Stillinger-Weber (force field) predicts that zincblende cadmium selenide has a V/N of 27.7 Å³/atom. In experiments on CdSe (P63mc), the volume is 28.05 Å³/atom (diffraction).

MACE-MPA-0+D3(BJ) (machine-learned potential) predicts that zincblende hafnium monocarbide (110) [F-43m] (thickness t = 14.3 Å) has a surface energy per unit area of 2.28 J m⁻². Experiment gives HfC (phase not stated) a mean surface energy of 2.13 J/m² (1723 K, multiphase equilibrium).

GGA-PBEsol predicts that HfNbCN [P-6m2] has a D(E) averaged from about 0.4 eV below to about 0.4 eV above EF of 0.178 states/eV per atom.

r²SCAN predicts that MoNiSi (110) [F-43m] (thickness t = 9.9 Å) has a D(E) averaged from about 0.2 eV below to about 0.2 eV above EF of 0.764 states/eV per atom, a spin polarisation in the vicinity of the Fermi level of 65.33 % and a highest spin magnetic moment among all atomic sites of 1.304 μ_B.

SevenNet-0 (machine-learned potential) predicts that Y2InAlO6 [R3] has an elastic stiffness c44 of 62.02 GPa, a highest Γ-point phonon frequency of the simulation cell of 620.7 cm-1, a mixing energy relative to Y3AlO6 and In3AlO6 in the R3 structure of -21.57 meV atom⁻¹, a Poisson's ratio from the Hill-averaged bulk and shear moduli of 0.292, a polycrystalline longitudinal elastic wave velocity vl of 6.152 km/s and a polycrystalline transverse sound velocity of 3.336 km/s.

GGA-PBEsol gives CuPt-ordered GaAlAs2 (11-20) [R3m] (thickness t = 16.1 Å) an electron affinity χ of 4.29 eV.

r²SCAN gives a (0001) slab of Si3N4 (silicon nitride) (ca. 7 Å thick) an E_vac − E_VBM of 6.01 eV.

GGA-PBE gives the (11-20) surface of In2GaAs3 [P3m1] (6.4 Å film) a computed direct gap Eg,dir of 0.849 eV.

HSE06@PBE gives SnSi3O8 [Immm] a computed band-gap energy of 5.25 eV.

MACE-MPA-0 (machine-learned potential) gives Pb6S5Se (100) [C2/m] (thickness t = 19.2 Å) a surface energy per unit area of 0.30 J m⁻².

LAK gives a 2D slab of W2Se3Te [C2/m] (thickness of 2 layers) an electron band mass of 0.66 m₀.

PBE+D3(BJ) gives Hf6S6Te5Se [P31m] a formation energy of -1.27 eV atom⁻¹.